Calculated properties

Buckingham (force field) run on rutile (TiO2), at 3 GPa finished: atomic volume = 10 Å³/atom; vs measured: TiO2 (P42/mnm) at ambient pressure: volume = 10.41 Å³/atom (diffraction)
DFT (PBE) run on WTaCAl in R3m finished: atomic volume = 14 Å³/atom
rVV10 run on SnCd3Se3Te in P4mm finished: atomic volume = 26 Å³/atom
DFT (PBE) run on Pd6GeSi2 in P-6, +2% [0001] uniaxial strain finished: atomic volume = 15 Å³/atom
DFT (PBEsol) run on NbWCr2N2 in P4/nmm, +0.75% biaxial strain in the (100) plane finished: atomic volume = 11 Å³/atom
DFT (PBEsol) run on L12 Fe3Ge finished: atomic volume = 12 Å³/atom; vs measured: Fe3Ge (P63/mmc): volume = 12.21 Å³/atom (diffraction)
DFT (PBE) run on K2PtC2 in P-3m1 finished: atomic volume = 25 Å³/atom
PET-OMAD-S (machine-learned potential) run on rutile GeO2, under biaxial strain of +2.4% in the (001) plane finished: atomic volume = 10 Å³/atom; vs measured: unstrained GeO2 (P42/mnm): volume = 9.26 Å³/atom (diffraction)
PET-OMAD-S (machine-learned potential) run on Y3AlO6 in Cm, -1.2% biaxial strain in the (001) plane finished: atomic volume = 14 Å³/atom
PET-OMat-S (machine-learned potential) run on ordered PdNiSi0.5Ge1.5 in Pm finished: atomic volume = 15 Å³/atom
rev-vdW-DF2 run on CoNbSe4 in P-6m2, under biaxial strain of -1.5% in the (0001) plane finished: atomic volume = 19 Å³/atom
rev-vdW-DF2 run on Pt2InAs in Pmn21 finished: atomic volume = 18 Å³/atom
DFT (PBE) run on Au4MnO4 in I-42m, -1.5% [001] uniaxial strain finished: atomic volume = 16 Å³/atom
rVV10 run on Bi5SbSe2Te7 in P3m1, under biaxial strain of -0.5% in the (0001) plane finished: atomic volume = 34 Å³/atom
DFT (PBE) run on HfZr2GeO8 in Amm2 finished: atomic volume = 11 Å³/atom
GFN1-xTB (tight binding) run on BC8 Si finished: atomic volume = 20 Å³/atom; vs measured: volume = 18.26 Å³/atom (diffraction)